- monoclinic Mg2CdTe3 (space group Cc, no. 9): Boltzmann equation in the hybrid HSE06 lattice thermal conductivity anisotropy ratio κ_max/κ_min at 300 K (BTE, HSE06) 1.15, LTC in the most thermally resistive direction at 300 K from the phonon Boltzmann equation at the HSE06 level 5.05 W/(m·K), HSE06-BTE average phonon linewidth normalized by frequency at 300 K 1.10 %, average lattice thermal conductivity at 300 K (HSE06) 5.3 W/(m·K)
- Zn5TeSe4 (space group I-4): HSE06 hybrid DFT calculated energy band gap 2.38 eV
- monoclinic In6S7 (space group P21/m, no. 11): r2SCAN+rVV10 volume 22.9 Å3/atom [measured: volume 22.86 Å³/atom (diffraction)]
- rhombohedral YMg2Cr3S8 (space group R-3m, no. 166): r2SCAN meta-GGA rigidity modulus 31 GPa, elastic modulus 83 GPa
- Pd4SbAs (space group Cmc21): r2SCAN+rVV10, harmonic lowest phonon frequency at cell-doubling wave vectors from r2SCAN (negative values denote imaginary modes) 22 cm^-1, r2SCAN maximum zone-center phonon frequency without the nonanalytic correction 231 cm^-1, r2SCAN frequency of the lowest optical mode at Γ (negative values denote imaginary frequencies) 54 cm^-1, average phonon frequency (r2SCAN) 129 cm^-1, zero-point energy (ZPE) calculated with r2SCAN 24.0 meV atom⁻¹, high-to-low edge ratio of the lowest-lying vibrational band gap at the r2SCAN level (1 if no gap opens) 1
- tetragonal CuZn2GaS4 (space group I-42m, no. 121), (101)-oriented surface: r2SCAN meta-GGA E_surf 0.64 J m-2
- orthorhombic Bi2In3S7 (space group Cmc21, no. 36): r2SCAN+rVV10 bulk modulus B 60 GPa
- tetragonal CaY3Se4 (space group I4/mmm, no. 139): r2SCAN+rVV10 width of the transparency window above the lowest plasmon 0.08 eV, hyperbolic window width ΔE 0.06 eV, chroma in the L*a*b* color space 70, lightness L* 69, CIELAB red–green component 22, yellowness (b*) 66
- rhombohedral Sc5SbSe4 (space group R-3m, no. 166): r2SCAN meta-GGA bulk modulus B 83 GPa
- hexagonal ZrMn6GaSn5 (space group P-6m2, no. 187), (10-11)-oriented surface: r2SCAN meta-GGA E_surf 1.04 J m-2
- orthorhombic Ti6ON2 (space group Pnnm, no. 58), (110)-oriented surface: r2SCAN meta-GGA E_surf 2.43 J m-2
- monoclinic NaTaN2 (space group Cm, no. 8): HSE06 hybrid DFT formation energy -0.97 eV/atom
- marcasite-type RuTe2 (space group Pnnm): Boltzmann equation in r2SCAN relative coherence contribution to the lattice thermal conductivity at 300 K (BTE, r2SCAN) 0.17 %, highest-to-lowest directional ratio of lattice thermal conductivity κl at 300 K obtained by solving the BTE with r2SCAN force constants 1.24, lowest directional κL at 300 K (r2SCAN, phonon BTE) 21.18 W/(m·K), mode-averaged phonon linewidth normalized by frequency at 300 K with the r2SCAN meta-GGA 0.2 %, average lattice thermal conductivity at 300 K (r2SCAN) 23.33 W/(m·K)
- tetragonal Tm2MgGe2 (space group P4/mbm, no. 127), (221)-oriented surface: r2SCAN meta-GGA WF 3.75 eV
- orthorhombic Y2AlSi2 (space group Immm, no. 71): r2SCAN meta-GGA formation energy -0.77 eV/atom
- monoclinic CaCu (space group P21/m, no. 11): r2SCAN meta-GGA rigidity modulus 21 GPa, elastic modulus 53 GPa
- rhombohedral Ho6NpO12 (space group R-3, no. 148): HSE06 hybrid DFT (remark: 4f levels left out) calculated minimum direct energy gap 3.84 eV, calculated Eg^SOC 3.48 eV
- tetragonal CuAlGeS4 (space group I-4, no. 82): the Bethe-Salpeter equation for an X-ray absorption spectrum (on r2SCAN's bands) S K-edge XANES first-peak cross section (BSE) 0.21 Mb
- cubic Zr3AlO (space group Pm-3m, no. 221): GGA-PBEsol rigidity modulus 15 GPa, elastic modulus 42 GPa
- orthorhombic NbMoC (space group Fdd2, no. 43): r2SCAN meta-GGA bulk modulus B 273 GPa
- orthorhombic BaPdGe2 (space group Pmmn, no. 59): r2SCAN meta-GGA α²F-weighted log-average phonon energy from r2SCAN 11.2 meV, intrinsic London penetration depth calculated with r²SCAN 59 nm, r2SCAN superconducting coherence length in the clean limit 5921 nm, electron–phonon coupling constant times mean square phonon energy in r2SCAN 75 meV²
- cubic VCoSb (space group F-43m, no. 216): r2SCAN meta-GGA second-highest principal plasma energy divided by the highest 1, solar absorptance αs (flat surface) 53 %, daylight transmittance at a film thickness of 10 nm 22 %, LSPR quality factor −ε′/ε″ (λ = 633 nm) 0.00, R at 633 nm 48 %, difference in reflectivity between polarization directions at a wavelength of 633 nm 0 points
- cubic RhBe (space group Pm-3m, no. 221), (110)-oriented surface: GGA-PBEsol WF 5.03 eV
- MgV2O5 (space group Cmcm): HSE06 hybrid DFT (remark: without scattering by spins) aa component of the lattice thermal conductivity tensor at 300 K (phonon Boltzmann equation, DFT-HSE06) 8.58 W/(m·K), b-axis lattice thermal conductivity at 300 K (HSE06, phonon BTE) 5.19 W/(m·K), c-axis lattice thermal conductivity at 300 K from the Boltzmann transport equation with HSE06 6.44 W/(m·K), Tr(κL)/3 of the isotope-pure crystal at 300 K from the phonon Boltzmann equation with HSE06 6.76 W/(m·K), phonon thermal conductivity in the direction of highest conductivity at 300 K from HSE06 Boltzmann transport calculations 8.58 W/(m·K)